Zn2GeS4 [I-42m], (101) surface, 4.7 Å film by HSE06@PBE → theoretical bandgap 3.98 eV
ordered Zr0.5Ti0.5Si(010) [#26], 10.4 Å thick film by RPBE → theoretical bandgap 0.00 eV
Ba2SrCl6 [#189] by DFT-LDA → theoretical bandgap 4.08 eV
ordered Ge0.25Si0.75(110) [#51], slab thickness 6.9 Å, H-passivated by HSE06@PBE → theoretical bandgap 2.53 eV
In2SnSiO7 [Cm], (010) surface, 8.9 Å film by DFT (PBEsol) → theoretical bandgap 2.12 eV
ZrTiC2 [Pmmn], (010) surface, 4.8 Å film by DFT (PBEsol) → theoretical bandgap 0.00 eV
SnS2(001) [#227], 7.9 Å thick film by HSE06@PBE → theoretical bandgap 1.82 eV [experiment: bulk SnS2 (2H polytype, hexagonal layered, P-3m1): band gap 2.25 eV (single crystal, 300 K, FTIR optical absorption)]
B20 RhSi(001) [#198], 9.4 Å thick film by HSE06 hybrid DFT → theoretical bandgap 0.00 eV